- GeBiSbTe4 (R3m, rhombohedral), two-dimensional crystal, 2L: r²SCAN+rVV10 (remark: doubtful) electron affinity 4.26 eV
- InGaAlAs3 (Imm2, orthorhombic), (100) slab, d_slab = 6.2 Å: hybrid DFT (HSE06) electron affinity 4.55 eV
- Ga2AlAs3 (Imm2, orthorhombic), (100) slab, d_slab = 6.0 Å: HSE06@PBE electron affinity 4.67 eV
- BAlP2 (R3m, rhombohedral), (11-20) slab, d_slab = 8.8 Å: PBE+D3 electron affinity 4.63 eV
- Bi3SbSeSTe4, two-dimensional crystal: LAK (remark: doubtful) electron affinity 4.00 eV
- Ga4TeSeS2, two-dimensional crystal: PBE0+D3(BJ)-ATM (remark: doubtful) electron affinity 3.28 eV
- In4Ga2SeS5, two-dimensional crystal: PBE0@PBE (remark: doubtful) electron affinity 3.84 eV
- MnHgSeTe (P3m1), (11-20) surface, 4.4 Å film: DFT (LDA) (remark: not the ground state) electron affinity 4.39 eV
- CdMgCl4 (C2/m), sheet, 2 layers: PBEsol+D3(BJ) electron affinity 3.82 eV
- wurtzite AlN (P63mc), (11-20) surface, 7.8 Å film: DFT-PBEsol electron affinity 2.98 eV [measured: AlN (wurtzite, P63mc): electron affinity = 1.9 eV (298 K)]
- KNaGeF6 (F-43m), (110) surface, 5.9 Å film: DFT-PBE electron affinity 2.78 eV
- ordered SnS0.5Se0.5 (Pmc21, orthorhombic), two-dimensional crystal, 2L: PBE0@PBE (remark: doubtful) electron affinity 3.06 eV
- MgTe3 (P-421m, tetragonal), (100) slab, d_slab = 15.5 Å: RPBE (remark: doubtful: the cells may differ in a second way, such as a distortion that only some of them made, so their differences needn't come from the stated change) electron affinity 4.41 eV
- ordered Mg0.5Zn0.5Te (P3m1, trigonal), (11-20) slab, d_slab = 8.8 Å: HSE06@PBE electron affinity 3.01 eV
- beta-Si3N4 (P63/m, hexagonal), (0001) slab, d_slab = 7.3 Å: rVV10 electron affinity 4.02 eV [measured: Si3N4 (amorphous): electron affinity = 2.1 eV]
- Ga2Al2GeO8 (C2/m, monoclinic), (001) slab, d_slab = 22.9 Å: DFT (LDA) electron affinity 5.59 eV
- Hg3Zn2SeTe4 (R3m, rhombohedral), (11-20) slab, d_slab = 8.8 Å: r²SCAN+D4 electron affinity 3.95 eV
- zinc-blende ZnS, (110) slab, d_slab = 17.1 Å: HSE06@PBE electron affinity 3.34 eV [measured: electron affinity = 3.8 eV ((110) face, photoemission ionisation energy minus band gap)]
- Ba2PdO3 (Immm, orthorhombic), (100) slab, d_slab = 3.9 Å: DFT-PBEsol electron affinity 0.86 eV
- Sb2Te3 (R-3m, rhombohedral), two-dimensional crystal, 3L: vdW-DF-cx electron affinity 4.30 eV
- InBPAs (P3m1, trigonal), (11-20) slab, d_slab = 5.6 Å: DFT (r2SCAN) electron affinity 4.93 eV
- InGaMgO4 (R3m), (11-20) surface, 8.4 Å film: DFT-PBE electron affinity 4.00 eV
- PbGe3 (P3m1, trigonal), (11-20) slab, d_slab = 4.2 Å: DFT-PBE electron affinity 4.11 eV
- ZnSiN2 (R3m, rhombohedral), (11-20) slab, d_slab = 6.1 Å: DFT-PBE electron affinity 4.24 eV
- CsRbTiF6 (P3m1, trigonal), (11-20) slab, d_slab = 6.0 Å: hybrid DFT (HSE06) electron affinity 2.06 eV
- ilmenite-type MgSnO3 (R-3, rhombohedral), (11-20) slab, d_slab = 10.7 Å: r²SCAN+D3(BJ)-ATM electron affinity 5.07 eV
- Au2O3 (Fdd2, orthorhombic), (010) slab, d_slab = 9.6 Å: DFT-PBE electron affinity 6.26 eV
- BP, two-dimensional crystal: DFT-PBEsol electron affinity 4.30 eV
- HfZrO4 (I-4m2), (100) surface, 8.0 Å film: DFT-PBEsol electron affinity 2.86 eV
- orthorhombic MgGeN2, (100) slab, d_slab = 13.7 Å: HSE06@PBE electron affinity 2.95 eV
- GaAlPSb (R3m, rhombohedral), (11-20) slab, d_slab = 8.2 Å: DFT-PBE electron affinity 4.13 eV
- beta-HgS, (110) slab, d_slab = 10.4 Å: hybrid DFT (HSE06) electron affinity 4.68 eV